Simulation summary

RhI₂Cl (Cmc2₁) by r2SCAN+rVV10 → mean atomic volume 30 Å³/atom
Pt₂KS₃ (R3̄m) by r²SCAN → mean atomic volume 23 Å³/atom; vs expt.: volume 22.63 Å³/atom (diffraction)
AlICl₆ (P2₁) by r2SCAN+D4 → mean atomic volume 30 Å³/atom; vs expt.: volume 28.75 Å³/atom (diffraction)
IrHfTe (F4̄3m) by rev-vdW-DF2 → mean atomic volume 22 Å³/atom
NaZnPS4 (I-4) by r2SCAN+rVV10 → mean atomic volume 23 Å³/atom
antiperovskite TlY₃C by r²SCAN → mean atomic volume 24 Å³/atom
Ca2NiH6 (I4/mmm) by r²SCAN → mean atomic volume 9 Å³/atom
TlHo (Pm3̄m) by r²SCAN → mean atomic volume 26 Å³/atom; vs expt.: volume 25.74 Å³/atom (diffraction)
strontium oxide (P6₃/mmc) by optB86b-vdW → mean atomic volume 20 Å³/atom; vs expt.: SrO (Fm-3m): volume 17.01 Å³/atom (diffraction)
Au₂MgY (Fm3̄m) by GGA-PBE → mean atomic volume 21 Å³/atom
CuZr₂Sb₃ (P4̄m2) by r2SCAN+rVV10 → mean atomic volume 22 Å³/atom; vs expt.: volume 22.51 Å³/atom (diffraction)
Al2GeI2 (I-4m2) by r2SCAN+rVV10 → mean atomic volume 32 Å³/atom